Simulation summary

compound	space group	case	method	remark	result	experiment
Ni₉Ge₂As	#123	silicon substitutional on germanium (SiGe), 1 in every 8 substituted	HSEsol	doubtful: the average over energy may be far from the value at the Fermi level itself, and can even change the other way	density of states within about 0.4 eV of the Fermi level 0.302 states/eV per atom	-
V₄C₂PS	#187	-	DFT-PBEsol	-	bulk modulus 233 GPa	-
VTe4	P4/mcc	(100) surface, 6.4 Å film	PBEsol+DMFT	-	largest lasting moment of a d shell in the paramagnet 0.399 μB; largest instantaneous moment of a d shell 1.918 μB; mass enhancement of the quasiparticles 1.165	-
PdAu₂Zn₆	#12	(100) surface, 16.7 Å thin film	PET-MAD-S 1.6 (machine-learned potential)	-	surface energy 1.2 J/m2	-
V₂ZnN	#194	-	AM05	-	density of states within about 0.2 eV of the Fermi level 0.681 states/eV per atom	-
MgMnSn₄	#69	iron substitutional on manganese (FeMn), 1 in every 4 substituted	PBEsol+DMFT	-	largest lasting moment of a d shell in the paramagnet 1.111 μB; largest instantaneous moment of a d shell 2.298 μB	-
HfMoCr₄	#216	zirconium substitutional on hafnium (ZrHf), 1 in every 4 substituted	DFT-PBEsol	-	density of states within about 0.4 eV of the Fermi level 1.102 states/eV per atom	-
KIrSe₂	#166	(112̄0) surface, 9.7 Å thin film	N12-SX	-	calculated band gap 1.0 eV	-
RbLiPbCl6	P312	-	hybrid DFT (HSE06)	-	calculated band gap 3.1 eV	-
Ti2W3C2N3	P3m1	S substituting for C (next to 6 W), 1 in 8	DFT-PBEsol	-	substitution energy 2.4 eV	-
SiGe	#115	neutral germanium vacancy defect (VGe) (next to 2 Ge and 2 Si), simulation box of 64 atoms	hybrid DFT (HSE06)	doubtful	net spin moment of the cell 2 μB	-
GeGaSbSe	-	Au substituting for Ge in a sheet, 1 in 9	DFT-PBEsol	doubtful	net spin moment of the cell 0.500 μB; largest spin moment on one atom 0.053 μB	-
BaCu2Se2	P-3m1	(11-20) surface, 8.3 Å film	PBEsol+D3	-	calculated band gap 0.6 eV	BaCu2Se2 (Pnma): optical gap 1.8 eV (roughly, at room temperature, by optical transmission and diffuse reflectance, on a polycrystal)
Ba5V5O14	P-3m1	Ti substituting for V (site 2 of 3), 1 in 5	AM05	-	density of states within about 0.4 eV of the Fermi level 0.376 states/eV per atom; spin polarisation near the Fermi level 42.24 %; net spin moment of the cell 4.023 μB; largest spin moment on one atom 1.468 μB	-
AuBiO₂	#11	-	r²SCAN+D3(BJ)	-	formation energy -0.8 eV/atom	-
Cs₃FeBr₅	#140	-	DFT-PBEsol	-	largest spin moment on one atom 3.322 μB	-
In₂Sb₂Se₃Te₃	#1	2D form, 1 layer thick	HSE06+D3(BJ)	-	calculated band gap 0.0 eV	-
Ga₂AlP₂Sb	#44	-	DFT-PBEsol	without LO-TO splitting	highest zone-center phonon frequency 426 cm-1	-
Cu₇Zn	#225	-	BLYP	-	density of states within about 0.4 eV of the Fermi level 0.281 states/eV per atom	-
Cr₃C₂	#63	manganese substitutional on chromium (MnCr) (site 1 of 2), 1 in every 18 substituted	PET-OMat-S (machine-learned potential)	-	substitution energy 0.1 eV	-
RbTl₂ClBr₂	#8	-	hybrid DFT (HSE06)	-	formation energy -1.3 eV/atom	-
AgCuPS₄	#82	arsenic substitutional on phosphorus (AsP), 1 in every 5 substituted	DFT (r2SCAN)	-	substitution energy 1.1 eV	-
PtPd3Te8	P-3m1	S substituting for Te (site 4 of 4), 12.5% S	r²SCAN+SOC	-	density of states within about 0.4 eV of the Fermi level 0.443 states/eV per atom	-
LiNiSO4F	P-1	-	ωB97X	-	calculated widest gap near the Fermi level 10.88 eV; calculated gap between filled and empty levels 10.88 eV; largest spin moment on one atom 1.786 μB	-